rhombohedral RbBe2BO3F2 (space group #155), uniaxial strain ∥ [0001]: -3% by GGA-PBEsol → volume per atom 12.3 A^3/atom; vs lab value: unstrained RbBe2BO3F2 (R32): volume = 12.53 Å³/atom (293 K, diffraction)